- LuNiC2 in P4/nmm, #129: PET-OMat-S (machine-learned potential) E_f -0.3 eV/atom
- LaNiO6Br in P312, #149, spins up-up-down: revPBE0 theoretical energy band gap 2.9 eV
- Cs2KVBr6 in Fm-3m, #225, spins ferromagnetic: mTASK magnetic moment per atom 0.2 μB per atom
- ordered Ba0.5Sr0.5NiSn in Cm, #8, +0.75% biaxial strain in the (001) plane: PET-MAD-S 1.6 (machine-learned potential) mean atomic volume 27 Å^3/atom
- ordered NbMoS3.5Se0.5 in P3m1, #156: rVV10 (remark: doubtful: it includes the strain energy of another functional's geometry) E_f -1.0 eV/atom
- Sn3Ta2SSe9 in P3m1, #156: LAK density of states within about 0.4 eV of the Fermi energy 0.266 states/eV per atom
- Ca2BiNbO6 in C2/m, #12, -2% uniaxial strain along [010]: SevenNet-0 (machine-learned potential) mean atomic volume 14 Å^3/atom
- Ba3CoNb2O9 in P-3m1: v2-sregTM magnetic moment per atom 0.2 μB per atom [experimental value: saturation moment per atom = 0.1 μB (powder, in a saturating field, 0.5 K, SQUID magnetometry)]
- TiAg in Fd-3m: SCAN (remark: doubtful: it includes the strain energy of another functional's geometry) energy relative to the ordered R-3m structure 38.84 meV/atom
- ScAu6Zn in Cm, #8: HSE06 (remark: doubtful: it includes the strain energy of another functional's geometry) energy relative to the ordered P4/mmm structure 0.695 meV/atom
- cupric oxide in R3m, #160, +2.4% biaxial strain in the (0001) plane: r²SCAN out-of-plane strain normal to (0001) -2.742 %
- NiCuSn in I4mm, at 8 GPa: PBEsol+SOC density of states within about 0.2 eV of the Fermi energy 0.373 states/eV per atom
- ScY2AlGaN5 in Cm: PET-OMat-S (machine-learned potential) (remark: without LO-TO splitting) highest phonon wavenumber at q = 0 (without LO–TO splitting) 662 1/cm
- BaLaFeSnO6 in Pc, #7, on the lattice of SrLaFeSnO6: PBEsol bulk elastic modulus 181 GPa
- Al3Ga4P6As in R3m, #160: r2SCAN0 theoretical minimum direct band gap 3.249 eV
- C3H20N4O10 in Fmm2, #42: PBEsol+D3(BJ) theoretical minimum direct band gap 4.923 eV